{"compound": "GeSi4C7", "space_group": "P-6", "system": "+2.25% shear strain between [11-20] and [1-100]", "method": "GLLB-SC", "calculated minimum direct energy gap [eV]": 1.044}
{"compound": "trigonal Li2CaMgP2O8", "space_group": "P-3, trigonal", "method": "HSE06@PBE", "calculated minimum direct energy gap [eV]": 7.424}
{"compound": "monoclinic Sn4S2TeSe", "space_group": "Pm, monoclinic", "method": "rVV10", "calculated minimum direct energy gap [eV]": 0.793}
{"compound": "Ru4GeSi3", "space_group": "P21", "method": "DFT-HSE06", "remark": "doubtful: the step to a band edge, which was taken from another method's bands, may not hold here", "calculated minimum direct energy gap [eV]": 0.670}
{"compound": "Ge2NCl", "system": "atomically thin sheet, -1% in-plane biaxial strain", "method": "HSE06@PBE", "calculated minimum direct energy gap [eV]": 1.839}
{"compound": "orthorhombic Ba2TiSnO6", "space_group": "Pmm2, orthorhombic", "system": "-0.75% biaxial strain parallel to (001)", "method": "r²SCANh", "calculated minimum direct energy gap [eV]": 3.802}
{"compound": "Cd3SeTe2", "space_group": "P3m1", "method": "HSEsol", "calculated minimum direct energy gap [eV]": 1.005}
{"compound": "trigonal GaAlN2", "space_group": "P3m1, trigonal", "method": "DFT-PBE", "calculated minimum direct energy gap [eV]": 2.696}
{"compound": "monoclinic PbSr3F8", "space_group": "C2/m, monoclinic", "method": "HSE06@PBE", "calculated minimum direct energy gap [eV]": 6.701}
{"compound": "trigonal LaLuO3", "space_group": "P3m1, trigonal", "expt.": "LaLuO3 (perovskite, Pnma): optical gap 5.6 eV", "method": "PBE+D3(BJ)", "calculated minimum direct energy gap [eV]": 3.876}
{"compound": "monoclinic LiGaCl4", "space_group": "C2/m, monoclinic", "system": "uniaxially strained by +1.5% along [010]", "method": "HSE06@PBE", "calculated minimum direct energy gap [eV]": 4.530}
{"compound": "rhombohedral Li2TaNbO6", "space_group": "R-3, rhombohedral", "system": "uniaxially strained by +3% along [11-20]", "method": "RPBE", "calculated minimum direct energy gap [eV]": 2.813}
{"compound": "cubic Mg3ZnTe4", "space_group": "P-43m, cubic", "system": "-2% biaxial strain parallel to (111)", "method": "DFT-PBE", "calculated minimum direct energy gap [eV]": 1.787}
{"compound": "Mo2SSe3", "system": "atomically thin sheet", "method": "DFT-PBE", "calculated minimum direct energy gap [eV]": 1.584}
{"compound": "rhombohedral Sc2CS", "space_group": "R3m, rhombohedral", "method": "GW (G0W0 from PBE)", "calculated minimum direct energy gap [eV]": 1.278}
{"compound": "monoclinic Sn2Ge2SSe2Te", "space_group": "Pm, monoclinic", "system": "under 1.5 GPa pressure", "method": "revPBE", "calculated minimum direct energy gap [eV]": 0.296}
{"compound": "monoclinic Ga3AlO6", "space_group": "Cm, monoclinic", "system": "+1% biaxial strain parallel to (100)", "expt.": "Al0.5Ga1.5O3 (alloy, monoclinic beta, C2/m): band gap 5.15 eV (film, XPS energy loss onset)", "method": "GW (G0W0 from PBEsol)", "calculated minimum direct energy gap [eV]": 4.396}
{"compound": "GeCO4", "space_group": "C2", "system": "at 7.5 GPa", "method": "DFT-HSE06", "calculated minimum direct energy gap [eV]": 5.288}
{"compound": "Sn2TiS6", "system": "sheet", "method": "DFT (LDA)", "calculated minimum direct energy gap [eV]": 0.477}
{"compound": "Bi4SeTe5", "system": "atomically thin sheet, +2% uniaxial strain along the shortest lattice vector", "method": "HSE06@PBE", "calculated minimum direct energy gap [eV]": 1.658}
{"compound": "MgSiO3 ilmenite", "system": "uniaxially strained by -2% along [0001]", "expt.": "unstrained MgSiO3 (enstatite, Pbca): band gap 8.8 eV (300 K, normal-incidence specular reflectance)", "method": "HSE06@PBE", "calculated minimum direct energy gap [eV]": 8.091}
{"compound": "CuGaW2O8", "space_group": "C2/c", "system": "+1% biaxial strain in the (100) plane", "method": "PBE0", "calculated minimum direct energy gap [eV]": 2.647}
{"compound": "orthorhombic HfSiO4", "space_group": "Cmmm, orthorhombic", "system": "strained +1.5% in shear between [010] and [100]", "method": "SCAN", "calculated minimum direct energy gap [eV]": 2.430}
{"compound": "monoclinic Mg2CdHgTe4", "space_group": "Cm, monoclinic", "system": "-0.75% biaxial strain parallel to (001)", "method": "mBJ", "calculated minimum direct energy gap [eV]": 1.778}